With GGA-PBEsol, we obtain for CrIrCo2 (space group Cmcm) a magnetization M of 0.14 Bohr magnetons per atom.
Calculations on RbGdTe4(100) (space group P4/nbm) (slab thickness = 13.5 Å) with HSEsol yield a magnetization M of 1.17 Bohr magnetons per atom.
Calculations on MnCo3Ga4(110) (space group P4/mmm) (slab thickness = 9.9 Å) with r²SCAN yield a magnetization M of 0.66 Bohr magnetons per atom.
Calculations on Ni3Sn-type Ni3In with r2SCAN+SOC yield a magnetization M of 0.21 Bohr magnetons per atom.
With HSE, we obtain for the (010) surface of Co4Ni (space group Immm) (3.5 Å film) (remark: doubtful: the cells may be in different spin or electronic states, so their differences needn't come from the stated change) a magnetization M of 1.81 Bohr magnetons per atom.
With GGA-PBEsol, we obtain for VGaO3(010) (space group Cmcm) (slab thickness = 18.1 Å) (remark: not the ground state) a magnetization M of 0.40 Bohr magnetons per atom.
Calculations on Cs4RuO4(100) (space group I4/m) (slab thickness = 4.3 Å) with HSE (remark: not the ground state) yield a magnetization M of 0.22 Bohr magnetons per atom.
With HSE, we obtain for Ni4Zn (space group I4/m) a magnetization M of 0.52 Bohr magnetons per atom.
Experiment gives CeAgAs2 (orthorhombic ordered variant of HfCuSi2 type, Pbcm) a saturation moment per atom of 0.3 μB (single crystal, in a saturating field, 2 K, isothermal magnetisation). With HSE, we obtain for CeAgAs2 (space group P4/nmm) a magnetization M of 0.22 Bohr magnetons per atom.
Calculations on HfZrVS6 (space group R3) with PBEsol+SOC yield a magnetization M of 0.11 Bohr magnetons per atom.
Calculations on Cr4AgZnTe2Se6 (space group R3m) with r2SCAN+rVV10 yield a magnetization M of 0.81 Bohr magnetons per atom.
Calculations on the (110) surface of Co4CuGa5 (space group P4/mmm) (6.0 Å film) with r2SCAN+rVV10 yield a magnetization M of 0.49 Bohr magnetons per atom.